Computed values

Task: estimate the DFT-HSE06 result for PtS (P42/mmc) (-0.5% uniaxial strain along [001]).
Answer: calculated smallest direct gap 1.871 eV
When PtS (tetragonal, B17, P42/mmc) is measured, the band gap is 0.64 eV (polycrystal, thermal gap, p-type).

Task: estimate the GW (G0W0@PBE) result for ordered In$_{0.25}$Al$_{0.75}$P$_{0.5}$As$_{0.5}$ (No. 115).
Answer: calculated smallest direct gap 1.882 eV

Q: What does PBE0 give for Ga$_{2}$PN (No. 115)?
A: The calculated smallest direct gap is 1.025 eV.

Q: What does GW (G0W0@PBE) give for rock-salt CaSe (Fm-3m) (at 2 GPa)?
A: The calculated smallest direct gap is 4.548 eV.
In experiments on CaSe (Fm-3m) at ambient pressure, the smallest direct gap is 4.9 eV (at an unstated temperature).

Task: estimate the PW91 result for GaAl$_{2}$N$_{3}$ (No. 156) (-3% biaxial strain in (0001), no Poisson relaxation).
Answer: calculated smallest direct gap 3.335 eV
As measured, GaAl2N3 (alloy, P63mc) has a band gap of 4.87 eV (film, optical transmittance and reflectance).

Q: What does DFT-PBEsol give for ordered Sc$_{0.25}$In$_{0.25}$Al$_{0.5}$N (No. 160)?
A: The calculated smallest direct gap is 2.417 eV.

Q: What does HSE06@PBE give for AgHF2 (R-3m) (on the lattice of NaHF2)?
A: The calculated smallest direct gap is 3.284 eV.

Q: What does GW (G0W0@PBE) give for LaYO$_{3}$ (No. 187)?
A: The calculated smallest direct gap is 3.538 eV.

Task: estimate the DFT-HSE06 result for rhombohedral YOF (No. 166) (under an applied pressure of 10 GPa).
Answer: calculated smallest direct gap 6.857 eV
In the lab, YOF (R-3m) at ambient pressure shows a band gap of 7.2 eV (powder).

Task: estimate the AM05 result for BNO4 (I-4).
Answer: calculated smallest direct gap 6.577 eV

Task: estimate the vdW-DF-cx result for 3R-AgInO$_{2}$.
Answer: calculated smallest direct gap 1.088 eV
Measurements on AgInO2 (R-3m) find a smallest direct gap of 3.0 eV (3-layer polytype, powder, diffuse reflectance).

Task: estimate the HSE06@PBE result for zinc-blende BeSe (F-43m) (-0.75% uniaxial strain along [111]).
Answer: calculated smallest direct gap 5.422 eV
When unstrained BeSe (zincblende, F-43m) is measured, the smallest direct gap is 5.5 eV (direct gap at zone centre).